DFT results

We ran DFT-HSE06 on cubic CoFeRhSi [F4̄3m] (+2% axial strain in the [001] direction) (remark: without LO-TO splitting) and found that its highest optical phonon frequency at Γ is 286 cm^-1.

When LiBeZrAu [F-43m] is calculated with DFT-PBEsol (remark: without LO-TO splitting), the highest optical phonon frequency at Γ is 398 cm^-1.

When cubic AlNb₂W [Fm3̄m] is calculated with DFT-PBEsol (remark: without LO-TO splitting), the highest optical phonon frequency at Γ is 315 cm^-1.

When AgBi3O6 [P2/m] is calculated with DFT-r2SCAN (remark: without LO-TO splitting), the highest optical phonon frequency at Γ is 576 cm^-1.

We ran DFT-HSE06 on hexagonal AsTi [P6̄m2] (remark: without LO-TO splitting) and found that its highest optical phonon frequency at Γ is 258 cm^-1.

When monoclinic ordered WSe₀.₅STe₀.₅ [Cm] (-0.5% axial strain in the [001] direction) is calculated with r2SCAN+rVV10 (remark: without LO-TO splitting), the highest optical phonon frequency at Γ is 418 cm^-1.

When rhombohedral KNbO₃ [R3m] ([112̄0], [11̄00] shear strain component = +4.5%) is calculated with r2SCAN+D3(BJ)-ATM (remark: without LO-TO splitting), the highest optical phonon frequency at Γ is 596 cm^-1. In the lab, unstrained KNbO3 (R3m) shows a highest zone-centre phonon of 600 cm⁻¹ (A1(TO) frequency).

We ran CAM-B3LYP on zinc blende BeSe ((111) plane strained biaxially by +2.4%) (remark: without LO-TO splitting) and found that its highest optical phonon frequency at Γ is 503 cm^-1. Experimentally, BeSe (F-43m) has a highest zone-centre phonon of 501 cm⁻¹ (film, Raman scattering).

We ran DFT-r2SCAN on Cd3HgZn2Te6 [P3m1] (remark: without LO-TO splitting) and found that its highest optical phonon frequency at Γ is 187 cm^-1.

When CaAg2Se2 [P-3m1] is calculated with DFT-r2SCAN (remark: without LO-TO splitting), the highest optical phonon frequency at Γ is 191 cm^-1.

We ran DFT (LDA) on cubic F₄Si [I4̄3m] (at p = 2 GPa) (remark: without LO-TO splitting) and found that its highest optical phonon frequency at Γ is 973 cm^-1.

We ran GAM on tetragonal ordered InP₀.₄As₀.₂Sb₀.₄ [I4̄m2] (remark: without LO-TO splitting) and found that its highest optical phonon frequency at Γ is 275 cm^-1.

When tetragonal ordered GaMo₀.₅W₀.₅O₄F [P4̄m2] (-0.8% axial strain in the [100] direction) is calculated with DFT-PBEsol (remark: without LO-TO splitting), the highest optical phonon frequency at Γ is 1010 cm^-1.

We ran DFT-HSE06 on tetragonal Al₂LaY [P4/mmm] (remark: without LO-TO splitting) and found that its highest optical phonon frequency at Γ is 216 cm^-1.

We ran r2SCAN+D3(BJ) on Nb2PtS4Se2 [P3m1] (remark: without LO-TO splitting) and found that its highest optical phonon frequency at Γ is 387 cm^-1.

We ran DFT-r2SCAN on cubic In₂OY₆ [Fm3̄m] (remark: without LO-TO splitting) and found that its highest optical phonon frequency at Γ is 332 cm^-1.